Simulation summary

| compound | symmetry | case | lab value | functional | remark | result |
|---|---|---|---|---|---|---|
| rhodium sesquisulfide (Rh2S3) | R-3c | - | - | PBE | - | cell parameter a 6.003 Å; c-axis lattice parameter 15.88 Å |
| AuAg4In3 | P-6m2 | Cd substituting for In (next to 12 In), 1 in 12 | - | PBEsol | - | cell parameter a 3.031 Å; c-axis lattice parameter 19.62 Å; doped-site bond distance d_avg, averaged over the 12 nearest neighbours 3.227 Å; relative change in volume per atom -0.349 % |
| KCoMnAs2 | I-4m2 | - | - | PBEsol | - | cell parameter a 3.775 Å; c-axis lattice parameter 13.60 Å |
| AuCu3O2 | R-3m | - | - | PBEsol | - | cell parameter a 5.770 Å; c-axis lattice parameter 8.489 Å; theoretical density 8.540 g cm⁻³; mean NN distance 1.872 Å; minimum atomic pair distance r_min 1.835 Å |
| WMoS3Se | P3m1 | Bi substituting for W, 1 in 4 | - | r2SCAN+D3(BJ) | - | cell parameter a 3.311 Å; c-axis lattice parameter 12.35 Å; doped-site bond distance d_avg, averaged over the 6 nearest neighbours 2.624 Å; relative change in volume per atom 5.471 % |
| body-centered cubic strontium | - | - | a = 4.87 Å (β, bcc, above 547 C), density = 2.52 g/cm³ (γ, bcc, high-temperature phase, actual measurement temperature unclear) | PBEsol | - | cell parameter a 4.666 Å; theoretical density 2.864 g cm⁻³; mean NN distance 4.041 Å; average nearest-neighbor distance around Sr (CN = 8) 4.041 Å |
| ordered MoS0.25Se0.25Te1.5 | Pm | In substituting for Mo (site 1 of 4), 1 in every 8 substituted | - | rev-vdW-DF2 | - | cell parameter a 5.963 Å; b 3.451 Å; c-axis lattice parameter 14.31 Å; doped-site bond distance d_avg, averaged over the 6 nearest neighbours 2.977 Å; relative change in volume per atom 3.775 % |
| ordered CdS0.25Se0.75 | R3m | Ga substituting for Cd (site 2 of 4), 1 in every 16 substituted | - | PBEsol | - | cell parameter a 4.259 Å; c-axis lattice parameter 41.65 Å; doped-site bond distance d_avg, averaged over the 4 nearest neighbours 2.438 Å; relative change in volume per atom -0.328 % |
| ordered AlP0.5As0.25Sb0.25 | R3m | - | - | PBEsol | - | cell parameter a 4.019 Å; c-axis lattice parameter 39.53 Å; theoretical density 3.303 g cm⁻³; mean NN distance 2.420 Å; minimum atomic pair distance r_min 2.367 Å |
| vanadium(IV) selenide (VSe2) | - | Ti substituting for vanadium in a sheet, biaxial ε_∥ = +1.6%, doping level 1 in 12 | - | PBEsol | not the ground state | cell parameter a 3.313 Å; thickness excluding van der Waals radii 3.159 Å; doped-site bond distance d_avg, averaged over the 6 nearest neighbours 2.503 Å; areal strain based on area per atom 0.000 % |
| VIr3 | I4/mmm | - | - | r2SCAN | - | cell parameter a 3.819 Å; c-axis lattice parameter 7.601 Å |
| YSc2In2N5 | I4mm | - | - | PBE | - | cell parameter a 3.310 Å; c-axis lattice parameter 23.42 Å; theoretical density 6.195 g cm⁻³; mean NN distance 2.275 Å; minimum atomic pair distance r_min 2.239 Å |
| ordered Ge1.5Si1.5N4 | Pm | Al substituting for Si (site 1 of 3), 1 in every 6 substituted | - | PBEsol | - | cell parameter a 7.855 Å; b 3.003 Å; c-axis lattice parameter 7.874 Å; doped-site bond distance d_avg, averaged over the 4 nearest neighbours 1.851 Å; relative change in volume per atom 1.636 % |
| spinel dizinc stannate | Fd-3m | - | a = 8.7 Å (spinel) | r2SCAN | - | cell parameter a 8.639 Å |
| W2MoS4Se2 | Cm | - | - | PBE+D3(BJ) | - | cell parameter a 12.41 Å; b 3.198 Å; c-axis lattice parameter 9.613 Å; theoretical density 7.640 g cm⁻³; mean NN distance 2.430 Å; cell angle beta (conventional cell) 121.3 deg |
| H4NF-I | - | - | a = 4.439, c = 7.165 Å (wurtzite, 298 K), density = 1.009 g/cm³ (solid, 298 K, hexagonal) | r2SCAN | - | cell parameter a 4.431 Å; c-axis lattice parameter 7.156 Å; theoretical density 1.011 g cm⁻³; mean NN distance 1.144 Å; minimum atomic pair distance r_min 1.041 Å |
| InGa3Se2S2 | P3m1 | As substituting for S (next to 3 Ga), 1 in 8 | - | PBE+D3(BJ) | - | cell parameter a 3.779 Å; c-axis lattice parameter 15.74 Å; doped-site bond distance d_avg, averaged over the 3 nearest neighbours 2.428 Å; relative change in volume per atom 0.119 % |
| CaBe2Ge2 | P4/nmm | - | a = 4.02, c = 9.92 Å (diffraction) | PBE | - | cell parameter a 4.042 Å; c-axis lattice parameter 9.890 Å |
| HfSnO4 | I41/amd | - | - | PBE | - | cell parameter a 6.828 Å; c-axis lattice parameter 6.870 Å |
| CdZn5O6 | P3m1 | P substituting for O (site 4 of 6), 1 in every 24 substituted | - | PBE | - | cell parameter a 3.348 Å; c-axis lattice parameter 16.58 Å; doped-site bond distance d_avg, averaged over the 4 nearest neighbours 2.262 Å; relative change in volume per atom 2.375 % |
| ordered Zn0.5Hg0.5S0.5Te0.5 | P3m1 | - | - | PBEsol | - | cell parameter a 4.220 Å; c-axis lattice parameter 6.885 Å; theoretical density 6.654 g cm⁻³; mean NN distance 2.453 Å; average nearest-neighbor distance around Zn (CN = 4) 2.532 Å; average nearest-neighbor distance around Hg (CN = 4) 2.635 Å |
| Mo3CP2 | R32 | Ta substituting for Mo, doped with 16.7% tantalum | - | PBEsol | - | cell parameter a 5.442 Å; c-axis lattice parameter 9.175 Å; doped-site bond distance d_avg, averaged over the 6 nearest neighbours 2.403 Å; relative change in volume per atom 1.643 % |
| ordered In0.5Ga0.5Sb | Pmn2_1 | - | - | r2SCAN | - | cell parameter a 4.484 Å; b 8.992 Å; c-axis lattice parameter 6.326 Å; theoretical density 5.574 g cm⁻³; mean NN distance 2.695 Å; minimum atomic pair distance r_min 2.654 Å |
| LuGaO3 | R32 | - | LuGaO3 (phase not stated): density = 8.8 g/cm³ | PBE | - | cell parameter a 5.348 Å; c-axis lattice parameter 14.39 Å; theoretical density 8.180 g cm⁻³; mean NN distance 2.072 Å; average nearest-neighbor distance around Ga (CN = 6) 2.071 Å |
| ordered Si0.5Ge0.5 | Pmma | P substituting for Si, 1 in every 16 substituted | - | PBEsol | - | cell parameter a 3.914 Å; b 3.920 Å; c-axis lattice parameter 5.555 Å; doped-site bond distance d_avg, averaged over the 4 nearest neighbours 2.378 Å; relative change in volume per atom -0.635 % |
| Hf2TiIrSi4 | Pm | Zr substituting for Hf (site 1 of 2), doped with 12.5% zirconium | - | r2SCAN | - | cell parameter a 5.027 Å; b 3.781 Å; c-axis lattice parameter 6.590 Å; doped-site bond distance d_avg, averaged over the 7 nearest neighbours 2.666 Å; relative change in volume per atom 0.322 % |
| HfZrTiN3 | Imm2 | - | - | PBE | - | cell parameter a 3.169 Å; b 4.487 Å; c-axis lattice parameter 9.497 Å |
| ordered In0.5Al0.5P | P-4m2 | Ge substituting for P, doped with 6.25% germanium | - | PBE | - | cell parameter a 4.049 Å; c-axis lattice parameter 5.765 Å; doped-site bond distance d_avg, averaged over the 4 nearest neighbours 2.539 Å; relative change in volume per atom 0.959 % |
| Nb2W3 | Fmmm | - | - | PBEsol | - | cell parameter a 3.188 Å; b 4.499 Å; c-axis lattice parameter 22.67 Å; theoretical density 15.06 g cm⁻³; mean NN distance 2.735 Å; minimum atomic pair distance r_min 2.703 Å |
| carbon (C) | - | substitutional P in a sheet, 1 in every 32 substituted | - | PBEsol | - | cell parameter a 2.474 Å; thickness excluding van der Waals radii 1.258 Å; doped-site bond distance d_avg, averaged over the 3 nearest neighbours 1.754 Å; areal strain based on area per atom 1.067 % |
| LiScBi2O7 | C2 | N substituting for O (site 3 of 4), 14.3% N | - | PBE | doubtful | cell parameter a 7.141 Å; b 8.372 Å; relative change in volume per atom 3.924 % |
| ordered In0.4Ga0.6P0.2As0.8 | I-4m2 | Se substituting for As (next to 2 Ga and 2 In), doped with 12.5% selenium | - | PBEsol | - | cell parameter a 4.115 Å; c-axis lattice parameter 29.19 Å; doped-site bond distance d_avg, averaged over the 4 nearest neighbours 2.637 Å; relative change in volume per atom 1.785 % |